Calculated properties

| Crystal | Symmetry | System | Functional | Remark | Result | expt. |
|---|---|---|---|---|---|---|
| Cr2OSe | P-4m2 | spins alternating (110) planes | PBE | - | net spin moment 0.00 Bohr magnetons per atom | - |
| InGa2As3 | I-4m2 | - | GFN1-xTB (tight binding) | - | volume per atom 24.5 Å³/atom | - |
| GaInO3 | R3c, no. 161 | -3% equibiaxial strain in (11-20) | PBE | - | volume per atom 11.1 Å³/atom | unstrained GaInO3 (P63/mmc): volume 11.42 Å³/atom (diffraction) |
| CoNiAl2 | Pm | - | PBE | doubtful: it includes the strain energy of another functional's geometry | ΔEf -0.31 eV atom⁻¹ | - |
| CuPt-ordered Ga0.5Al0.5As | - | -3% [1-100] uniaxial strain | GFN1-xTB (tight binding) | - | minimum optical phonon frequency ω_min at the Γ point (imaginary modes negative) 39.88 cm-1 | - |
| niobium carbide (NbC) | F-43m, no. 216 | - | PET-OMat-S (machine-learned potential) | - | volume per atom 14.4 Å³/atom | NbC (Fm-3m): volume 11.16 Å³/atom (diffraction) |
| ordered Cd0.25Zn0.75 | Pmm2, no. 25 | - | PBE | - | volume per atom 17.3 Å³/atom | - |
| AgCo2Cu | P-6m2, no. 187 | - | optB88-vdW | - | electronic density of states near the Fermi level (within about 0.2 eV) 1.063 states/eV per atom; average Fermi velocity 3.028 10⁵ m/s; spin polarisation near the Fermi level -70.38 %; largest atomic spin magnetic moment 1.641 μ_B | - |